Calculated properties

triclinic C₆H₄F₈N₂O₆ in P1̄, No. 2, +0.8% biaxial strain in the (100) plane by HSE06+D3 -> volume per atom 10.9 A^3/atom [experiment: unstrained C6H4F8N2O6 (P-1): volume = 11.69 Å³/atom (293 K, diffraction)]
cubic CsNa₂As in Fm3̄m, No. 225 by MACE-MPA-0 (machine-learned potential) (remark: without LO-TO splitting) -> maximum zone-center phonon frequency (no LO-TO splitting) 124 1/cm
orthorhombic SrNi₂Ga₅ in Immm, No. 71 by DFT-r2SCAN -> N(E) within ~0.2 eV of E_F 0.282 states/eV per atom, polycrystalline shear modulus in the Voigt-Reuss-Hill approximation 51.77 GPa, aggregate Young's modulus Y (VRH) 127.7 GPa, Hill-averaged Poisson ratio 0.234, v_L (polycrystal) 4.713 km/s, polycrystalline transverse sound velocity 2.779 km/s
delta-AuSn in P63/mmc, +1.5% uniaxial strain along [0001], other dimensions held by DFT-PBEsol -> calculated VBM–CBM gap 0.00 eV [experiment: unstrained AuSn (B8_1, P63/mmc): band gap = 0 eV (a metal, no gap)]
trigonal CsMnOsO₆ in P3̄1m, No. 162 by PBEsol+DMFT -> largest long-lived d-shell local moment in the paramagnetic state 1.824 μ_B, largest instantaneous d-shell magnetic moment 2.441 μ_B
trigonal AuAgPd₂In₂ in P3m1, No. 156, +1% biaxial strain in the (0001) plane by DFT-PBEsol (remark: doubtful) -> energy relative to the unstrained structure 2.852 meV per atom
PN2F5 in P1 by PET-MAD-S 1.6+D3(BJ) (machine-learned potential) -> B_0 8 GPa
Ni6In2SnSb in P-6m2 by PET-OMat-S (machine-learned potential) -> formation energy from the elements -0.12 eV atom⁻¹
LaLiCdAs2 in P3m1, +1.5% biaxial strain in the (0001) plane by DSH -> calculated smallest direct gap 1.532 eV
TaCr2Mo8 in C2/m by DFT-HSE06 -> formation energy from the elements 0.20 eV atom⁻¹
orthorhombic BaZn₂ in Imma, No. 74 by HLE17 -> N(E) within ~0.4 eV of E_F 0.716 states/eV per atom
Ir3RhPt2 in P3m1 by MACE-MPA-0 (machine-learned potential) (remark: without LO-TO splitting) -> maximum zone-center phonon frequency (no LO-TO splitting) 190 1/cm
cubic OF₂ in Fm3̄m, No. 225 by r2SCAN+D3(BJ) -> formation energy from the elements 1.46 eV atom⁻¹
trigonal Zr₃Se₂Te₄ in P3̄m1, No. 164 by r2SCAN+D3(BJ) -> B_0 29 GPa
rhombohedral La₂PdAgO₆ in R3̄, No. 148 by DFT-r2SCAN -> formation energy from the elements -2.10 eV atom⁻¹
trigonal YHfTaO₆ in P3̄1c, No. 163 by rSCAN (remark: doubtful) -> direction-averaged hole mass m_h (harmonic mean) 2.055 m0